DFT results

RPBE run on GeZn₂O₃ [Cm, monoclinic], lattice fixed to that of CdZn₂O₃ finished: electron effective mass m* = 0.68 mₑ
r²SCAN+rVV10 run on Hf₃ZrSe₈ [C2/m, monoclinic] finished: theoretical direct gap E_g,dir = 0.915 eV
revPBE+D3(BJ) run on LaGa2 [P6/mmm], -0.5% biaxial strain in the (0001) plane finished: V/N = 23 Å³ per atom [experiment: unstrained LaGa2 (P6/mmm): volume = 23.71 Å³/atom (diffraction)]
MACE-MPA-0 (machine-learned potential) run on stannite-type Cu₂ZnSnSe₄, (110) biaxial strain, ε = -2.4% finished: V/N = 23 Å³ per atom [experiment: unstrained Cu2ZnSnSe4 (I-42m): volume = 22.93 Å³/atom (diffraction)]
r2SCAN meta-GGA run on MoSeTe, sheet finished: theoretical direct gap E_g,dir = 1.337 eV
PET-OMat-S (machine-learned potential) run on Ti₂Ta₂Si₃Ge [Pmm2, orthorhombic] (remark: without LO-TO splitting) finished: highest phonon wavenumber at q = 0 (without LO–TO splitting) = 413 cm-1
DFT (PBE) run on Cr4Ga13Si4 [F-43m] finished: net spin moment = 0.1 μB/atom
DFT (PBEsol) run on KLaHfZrO₆ [F-43m, cubic] finished: formation enthalpy = -3.2 eV atom⁻¹